First-principles data

formula & symmetry & case & theory & remark & result & measured \\
\hline
spinel GeFe2O4 & - & - & DFT (PBE) & - & net spin moment 1.1 μ_B/atom & - \\
La4Rh3 & I-43d, cubic & +1.5% (110) biaxial strain & DFT (PBE) & - & DOS near EF (about ±0.4 eV) 0.589 states/eV per atom; strain energy Es 2.574 meV per atom; avg. in-plane stress (+ = tension) 1.098 GPa & - \\
germanium carbide (GeC) & P63/mmc, hexagonal & at 0.5 GPa & r2SCAN+D3(BJ) & - & volumetric change -1.649 % & - \\
Cs2RbInF6 & Fm-3m, cubic & - & DFT (PBEsol) & - & V/N 21 Å³ per atom & - \\
IrCu5 & R-3m & at 1.5 GPa & WC & - & DOS near EF (about ±0.2 eV) 0.625 states/eV per atom & - \\
Ta2Hf2CN3 & P-6m2 & - & PET-OMAD-S (machine-learned potential) & - & incompressibility 282 GPa & - \\
LaBiSc2O6 & P-3m1, trigonal & - & MACE-MPA-0 (machine-learned potential) & - & second-order elastic constant C44 68.39 GPa; Poisson's ratio (Voigt–Reuss–Hill average) 0.321; longitudinal sound speed in the polycrystalline material 5.871 km s⁻¹; vt (polycrystal) 3.014 km s⁻¹; Debye temperature from elastic constants 406.9 K & - \\
MoFe2Al & Fm-3m, cubic & - & DFT (PBE) & not the ground state & DOS near EF (about ±0.2 eV) 0.898 states/eV per atom; mean magnitude of the group velocity on the Fermi surface 1.792 10⁵ m/s; spin polarization near EF 85.04 %; arithmetic mean of the Voigt and Reuss shear moduli 62.11 GPa; Hill-averaged Young's modulus 170.7 GPa; second-order elastic constant C11 258.1 GPa & - \\
hcp Pd & P63/mmc & - & DFT (PBE) & - & lowest Γ-point phonon frequency excluding acoustic modes (imaginary reported as negative) 65.22 1/cm & - \\
InNbP2I2 & P2/m, monoclinic & - & PBE+D3(BJ) & - & ΔHf -0.1 eV per atom & - \\
β-gallium(III) nitride & - & uniaxial strain ε = +1.5% along [111] & r2SCAN+D3(BJ) & - & strain energy Es 2.863 meV per atom; longitudinal stress in uniaxial tension (+) or compression (−) 5.679 GPa & - \\
Bi2Os2O7 pyrochlore & - & +1.5% (001) biaxial strain & HSE06 hybrid DFT & - & calculated electronic band gap 0.0 eV & - \\
lithium chloride (LiCl) & I4/mmm, tetragonal & - & GW (G₀W₀@PBE) & - & calculated electronic band gap 8.3 eV & LiCl (NaCl structure, Fm-3m): band gap = 9.4 eV \\
PtCuIn & F-43m, cubic & - & DFT (PBEsol) & - & V/N 17 Å³ per atom & - \\
HfTi4Se10 & P-3m1, trigonal & - & optB88-vdW & - & V/N 23 Å³ per atom & - \\
BST50 (BaSrTi2O6) & Pm, monoclinic & +2.4% (100) biaxial strain & TPSS & - & CBM effective mass 0.62 m0 & - \\
SrPbTi2O6 & P4/mmm & +1.2% biaxial strain in the (001) plane & DFT (PBE) & doubtful & CBM effective mass 0.66 m0 & - \\
BiMnO3 & R3m & -1% biaxial strain in the (11-20) plane & DFT (PBE) & - & net spin moment 0.8 μ_B/atom & unstrained BiMnO3 (monoclinic distorted perovskite, C2/c): saturation moment per atom = 0.784 μB (magnetization) \\
magnesium metastannate (MgSnO3) & P4mm, tetragonal & - & PET-OMAD-S+D3(BJ) (machine-learned potential) & - & V/N 13 Å³ per atom & - \\
Hf2Nb3CN4 & Immm, orthorhombic & - & LAK & - & calculated electronic band gap 0.0 eV & - \\
ZnTe & F-43m & +1% biaxial strain in the (001) plane & MACE-MPA-0 (machine-learned potential) & - & strain energy Es 1.006 meV per atom; avg. in-plane stress (+ = tension) 0.534 GPa & - \\
NaInBr4 & P3m1, trigonal & - & PBE+D3(BJ) & - & second-order elastic constant C44 10.21 GPa & - \\
FeCo2Ni & P-6m2 & - & PET-OMat-S (machine-learned potential) & - & incompressibility 150 GPa & - \\
CuTaS3 & Pnma, orthorhombic & -1.2% (001) biaxial strain & PW91 & - & calculated electronic band gap 0.3 eV & CuTaS3 (Pnma): optical gap = 1.0 eV (roughly, at an unstated temperature, by diffuse reflectance, on a powder) \\